PET-OMAD-S (machine-learned potential) run on tetragonal BAl₄N₂As₃ [I4̄m2, no. 119] finished: volume = 15.3 Å³/atom
PBEsol run on orthorhombic SrAg₂SnGe [Imm2, no. 44] finished: volume = 22.6 Å³/atom
HSE06 run on HgSe [P3221], -1.5% uniaxial strain along [1-100] finished: volume = 29.2 Å³/atom; vs experiment: unstrained HgSe (F-43m): volume 28.07 Å³/atom (diffraction)
r2SCAN+SOC run on wolframite-type scandium orthotantalate [P2/c, no. 13], uniaxial strain ∥ [010]: -3% finished: volume = 11.5 Å³/atom